| formula | space group | system | theory | remark | result | experimental value |
|---|---|---|---|---|---|---|
| Mg<sub>2</sub>CdZn<sub>3</sub>Se<sub>6</sub> | P3m1 | - | PBEsol | - | calculated bandgap 1.21 eV | - |
| Ag<sub>2</sub>GeS<sub>2</sub>Te | Imm2 | - | SG4 | - | V/N 24.3 Å3/atom | - |
| TiNbAl | P6<sub>3</sub>/mmc | shear strain of +1.2% between the [11-20] and [1-100] directions | r2SCAN | - | mean nearest-neighbour (NN) spacing 2.677 Å; shortest bond length from Al to its first coordination sphere 2.654 Å; distance from Al to its farthest first-shell neighbor 3.003 Å | - |
| CaAgBi | P6<sub>3</sub>mc | - | WC | without LO-TO splitting | ω<sub>max</sub>(Γ) 206 cm^-1 | - |
| Al<sub>3</sub>PAsSb | C222<sub>1</sub> | - | BEEF-vdW | - | directionally averaged hole effective mass (harmonic mean) 0.297 mₑ | - |
| AlBiO<sub>3</sub> | C2/m | ε<sub>biax</sub> = +1% in the (001) plane | SevenNet-0 (machine-learned potential) | without LO-TO splitting | ω<sub>max</sub>(Γ) 603 cm^-1 | - |
| CaBi<sub>2</sub>O<sub>6</sub> | P-31m | - | r2SCAN | - | lattice constant a 5.534 Å; cell parameter along the c axis 4.999 Å; volumetric mass density 6.939 g/cm3; mean nearest-neighbour (NN) spacing 2.145 Å; average distance from Bi to its 6 nearest neighbors 2.112 Å | - |
| ZrSnO<sub>4</sub> | Cmmm | m/n superlattice, m = 1, n = 1 | r2SCAN | - | average distance from Zr to its 6 nearest neighbors 2.098 Å | - |
| PdCu<sub>7</sub> | Fm-3m | - | r2SCAN | - | electronic DOS in a window of about ±0.2 eV centered on the Fermi energy 0.275 states/eV per atom | - |
| Pb3HgSe2Te2 | R3m | - | PBEsol | without LO-TO splitting | ω<sub>max</sub>(Γ) 134 cm^-1 | - |
| alpha-tin(II) sulfide | - | ε<sub>biax</sub> = +1% in the (100) plane | HSE06 | doubtful: the result may owe much to the strain of another method's geometry | calculated lowest direct band-gap energy E<sub>dir</sub> 1.736 eV | unstrained SnS (alpha-SnS, orthorhombic Pnma): smallest direct gap 1.3 eV (single crystal, 300 K, spectroscopic ellipsometry) |
| Al<sub>2</sub>In<sub>2</sub>PAsSb<sub>2</sub> | Fmm2 | +2% strain along [100], no Poisson relaxation | r2SCAN | - | strain energy E<sub>s</sub> 3.667 meV per atom; uniaxial stress σ (positive in tension) 2.061 GPa | - |
| YNiB2 | Amm2 | +2.25% uniaxial strain along [100], other dimensions held | HSE06 | - | softest optical mode frequency at q = 0 (negative if unstable) 138.1 cm^-1 | - |
| Ba<sub>4</sub>ZnIn | P4/mmm | - | PBEsol | - | E<sub>f</sub> -0.23 eV atom⁻¹ | - |
| Sn<sub>3</sub>GeSi | R3m | - | r2SCAN+SOC | doubtful: it includes the strain energy of another functional's geometry | E<sub>f</sub> 0.09 eV atom⁻¹ | - |
| TiAuGa2 | P4/mmm | - | PBEsol | - | V/N 15.6 Å3/atom | - |
| Sn<sub>2</sub>PtS<sub>4</sub>Se<sub>2</sub> | C2/m | ε<sub>biax</sub> = -0.5% in the (100) plane | rVV10 | - | strain energy E<sub>s</sub> 0.226 meV per atom; avg. in-plane stress (+ = tension) -0.312 GPa | - |
| Zn<sub>7</sub>S<sub>3</sub>SeTe<sub>3</sub> | R3m | - | PET-OMat-S (machine-learned potential) | - | softest optical mode frequency at q = 0 (negative if unstable) 25.46 cm^-1 | - |
| CaCdAl<sub>8</sub>O<sub>14</sub> | C2 | - | r2SCAN+D4 | - | static dielectric constant 9.0 | - |
| Y<sub>6</sub>MoO<sub>12</sub> | R-3 | - | PET-OMAD-S+D3(BJ) (machine-learned potential) | - | V/N 13.0 Å3/atom | - |
| CsBe<sub>4</sub>P<sub>3</sub> | P4/mmm | under uniaxial strain of +2% in the [100] direction | r2SCAN | doubtful | static dielectric constant 16.3 | - |
| NbPO5 | P4/nmm | +1.6% biaxial strain in the (100) plane, other dimensions held | WC | - | calculated bandgap 3.18 eV | - |
| Hg<sub>3</sub>Ag | Cmmm | - | r2SCAN+SOC | - | V/N 21.9 Å3/atom | - |
| potassium trichloride | R-3m | - | DD-r2SCANH | - | calculated bandgap 6.18 eV | - |
| SnSi<sub>2</sub>Ge<sub>2</sub> | Cm | - | r2SCAN | - | softest optical mode frequency at q = 0 (negative if unstable) 61.23 cm^-1 | - |
| Mn<sub>4</sub>S<sub>3</sub>Se | Cm | lattice fixed to that of Cd<sub>4</sub>S<sub>3</sub>Se | TASK | - | largest atomic spin magnetic moment 4.625 μB | - |
| YIn3GaN5 | R3m | - | PET-OMAD-S (machine-learned potential) | - | E<sub>f</sub> -0.38 eV atom⁻¹ | - |
| RhPt | I4<sub>1</sub>/amd | - | HSE06 | - | softest optical mode frequency at q = 0 (negative if unstable) 58.17 cm^-1 | - |
| TaNb3 | P2/m | on the lattice of TaMo3 | MS-PBEl | doubtful | average electron speed at the Fermi level 4.658 10⁵ m/s | - |
| Cs2KIrBr6 | Fm-3m | - | LAK | - | V/N 35.4 Å3/atom | - |
| CaTl<sub>2</sub>I<sub>4</sub> | C2/m | under uniaxial strain of -1.2% in the [010] direction | HSE06 | - | calculated bandgap 3.14 eV | - |
| Na<sub>2</sub>H<sub>2</sub>ClF<sub>3</sub> | Pm | ε<sub>biax</sub> = +3% in the (001) plane | r2SCAN | - | strain energy E<sub>s</sub> 3.132 meV per atom; avg. in-plane stress (+ = tension) 1.153 GPa | - |